DFT results

r2SCAN+rVV10 run on α-V2O5, Mn_V defect, with 25% manganese finished: computed widest gap near the Fermi level = 0.588 eV, computed gap between filled and empty levels = 0.103 eV; vs experimental value: undoped V2O5 (Pmmn): band gap 2.1 eV
BEEF-vdW run on ScOF in #92, Cl_O defect, with 25% chlorine finished: computed widest gap near the Fermi level = 4.002 eV, computed gap between filled and empty levels = 0.000 eV
SOGGA run on Rb2LaBiS4 in #10, neutral V_S defect (next to 2 Bi and 1 La), 32-atom supercell finished: computed widest gap near the Fermi level = 1.254 eV, computed gap between filled and empty levels = 1.254 eV
HISS run on Ag2SnSe3 in #43, Mn_Ag defect (site 1 of 3), 1-in-8 replacement (remark: doubtful: the moment doesn't fit the electron count, so bands are partly filled on this k-mesh) finished: computed widest gap near the Fermi level = 0.320 eV, computed gap between filled and empty levels = 0.000 eV, net spin moment of the cell = 4.5 μB, largest spin moment on one atom = 4.455 μB; vs experimental value: undoped Ag2SnSe3 (phase not stated): band gap 0.81 eV (293 K, photoelectric measurements)
DFT-HSE06 run on Al2PAs in #146, Zn_Al defect (site 3 of 4), 1-in-16 replacement finished: computed widest gap near the Fermi level = 1.198 eV, computed gap between filled and empty levels = 0.000 eV
BEEF-vdW run on delafossite CuInO2 in R-3m, As substituting for In, 1 in 7 finished: computed widest gap near the Fermi level = 1.151 eV, computed gap between filled and empty levels = 1.151 eV
CAM-B3LYP+SOC run on Sn2Ge5Se2Te5 in Cm, neutral Te vacancy (site 1 of 5), 42-atom cell finished: computed widest gap near the Fermi level = 2.631 eV, computed gap between filled and empty levels = 2.631 eV
MS1 run on Mg5ZnO6 in #146, Ag_Mg defect (site 3 of 3), 1-in-20 replacement finished: computed widest gap near the Fermi level = 1.791 eV, computed gap between filled and empty levels = 0.657 eV
SCAN run on Ge2Bi2Se5, 2D form finished: computed widest gap near the Fermi level = 0.804 eV, computed gap between filled and empty levels = 0.804 eV
GW (G0W0 from r2SCAN) run on titanite-type CaGe2O5 in #15 finished: computed widest gap near the Fermi level = 5.246 eV, computed gap between filled and empty levels = 5.246 eV
DFT-HSE06 run on Ag2SiTe3 in #8, Pb_Ag defect, 1-in-12 replacement finished: computed widest gap near the Fermi level = 0.680 eV, computed gap between filled and empty levels = 0.000 eV
HISS run on Ge9Si in I-4, neutral Ge-on-Si antisite, 40-atom cell (remark: doubtful: the k-mesh, or the interpolation on it, may be too coarse) finished: computed widest gap near the Fermi level = 1.359 eV, computed gap between filled and empty levels = 1.359 eV
DFT-r2SCAN run on MgGa2Te4 in #82, P_Te defect, 1-in-20 replacement finished: computed widest gap near the Fermi level = 1.700 eV, computed gap between filled and empty levels = 0.000 eV
DD-PBE0 run on Ni2SiO4 in Fd-3m finished: computed widest gap near the Fermi level = 3.747 eV, computed gap between filled and empty levels = 3.747 eV, largest spin moment on one atom = 1.695 μB; vs experimental value: Ni2SiO4 (Pnma): ordered moment 2.03 μB (for Ni, 2 K, neutron powder diffraction)
rev-vdW-DF2 run on Mo4S5Se3 in #156, neutral Se_S defect (site 1 of 5), 36-atom supercell finished: computed widest gap near the Fermi level = 0.207 eV, computed gap between filled and empty levels = 0.207 eV
SCAN0 run on TiPdPb in #216 finished: computed widest gap near the Fermi level = 1.373 eV, computed gap between filled and empty levels = 1.373 eV